Sc2Ir3Sn3 (space group P63/mcm) by GGA-PBE -> mean atomic volume 19.7 Å³/atom
LaYIr3Si (space group R-3m) by r²SCAN -> magnetization M 0.00 μB/atom
Cd3AsI3 (space group Pmm2) by a learned potential, Reuss's bound at 300 K, on a structure that the potential relaxed and DFT didn't -> Reuss bulk modulus at 300 K from a machine-learning interatomic potential 18.9 GPa
trigonal Pb3ZnSi5O14 (space group P321) by HSE -> magnetization M 0.00 μB/atom
hexagonal Nb2CS2 (space group P63/mmc) by GGA-PBE -> density 4.74 g/cm³, formation energy with respect to competing phases 38 meV atom⁻¹, cohesion energy 6.48 eV per atom, density of states at the Fermi energy 0.17 per eV per atom
monoclinic beryllium manganese oxide BeMnO3 (space group C2/m) by r²SCAN+U -> maximum on-site magnetic moment 2.52 μB, magnetisation μ0M 0.00 T, energy by which FM order is favored over the best competing order -5 meV per magnetic atom
rhombohedral Ba3Ac2Sb2Se3 (space group R3m) by r²SCAN+rVV10 -> formation energy -1.99 eV per atom
monoclinic LuBO3 (space group P21/m) by r²SCANh -> magnetization M 0.00 μB/atom
monoclinic Ag2TeS3 (space group Cc) by GGA-PBE -> mean atomic volume 24.7 Å³/atom; vs measured: volume 22.90 Å³/atom (diffraction)
Zr2Ag (space group I4/mmm) by the RPA on formation and cohesion (on PBEsol's orbitals) (remark: from hcp Zr) -> RPA formation energy -0.12 eV per atom
AgGaP2Se6 (space group P-31c) by r²SCAN+D4 -> density 4.99 g/cm³, formation energy with respect to competing phases 10 meV atom⁻¹; vs measured: AgGaP2Se6 (β, trigonal): density 5.05 g/cm³ (calculated from lattice parameters, X-ray density)
tetragonal cesium magnesium plutonium oxide Cs2MgPuO6 (space group I4/mmm) by r²SCAN -> mean atomic volume 17.4 Å³/atom
monoclinic radium cerium protactinium oxide Ra2CePaO6 (space group C2/m) by r²SCAN -> G 44 GPa, modulus of elasticity in tension 117 GPa
CsSrBr3 (space group Cmcm) by DD-r²SCANH with spin-orbit coupling -> excess of the smallest direct bandgap over the fundamental bandgap at the DD-r2SCANH level 0.00 eV
arsenopyrite-type FeSbS by HSE -> theoretical band gap 1.32 eV
tetragonal lithium silver oxide Li10Ag2O7 (space group I-4m2) by r²SCAN -> maximum on-site magnetic moment 0.32 μB, magnetisation μ0M 0.00 T, energy by which FM order is favored over the best competing order -24 meV per magnetic atom